{"formula": "AgCdAlTe₃", "sg": "Cm", "xc": "GW (G0W0 from HSE06)", "calculated smallest direct gap [eV]": 1.622}
{"formula": "RuNi2Cu2", "sg": "Imm2", "xc": "MACE-MPA-0 (machine-learned potential)", "formation energy [eV per atom]": 0.15}
{"formula": "ordered Sr₂Zn₀.₅Cd₀.₅Si₂OS₆", "sg": "P4̄", "case": "+1% [100] uniaxial strain", "xc": "r²SCAN+D3(BJ)-ATM", "calculated band gap [eV]": 3.73}
{"formula": "TiMo", "sg": "C2/m", "xc": "r²SCAN", "density [g/cm³]": 7.488, "mean distance to the nearest neighbour [Å]": 2.676, "lattice constant a [Å]": 9.547, "lattice constant b [Å]": 4.463, "lattice constant c [Å]": 5.443, "β of the conventional cell [°]": 124.4}
{"formula": "MoCl3", "sg": "Pm-3m", "case": "at 1.5 GPa", "xc": "SCAN", "volume [Å³ per atom]": 26.4, "experiment": "MoCl3 (C2/c) at ambient pressure: volume = 22.32 Å³/atom (diffraction)"}
{"formula": "Cd₄SnTe₅", "sg": "R3̄m", "xc": "r²SCAN", "density of states within about 0.2 eV of the Fermi level [states/eV per atom]": 0.143}
{"formula": "CdYPd₅AsP", "sg": "P4mm", "xc": "r²SCAN", "volume [Å³ per atom]": 16.7}
{"formula": "V2Re7", "sg": "P-3m1", "case": "-2.4% biaxial strain in the (0001) plane", "xc": "r²SCAN", "lattice constant a [Å]": 4.233, "lattice constant c [Å]": 8.133, "density [g/cm³]": 18.49, "mean distance to the nearest neighbour [Å]": 2.580, "longest distance from V to its first shell of neighbours [Å]": 2.731, "strain normal to the (0001) plane [%]": 2.184}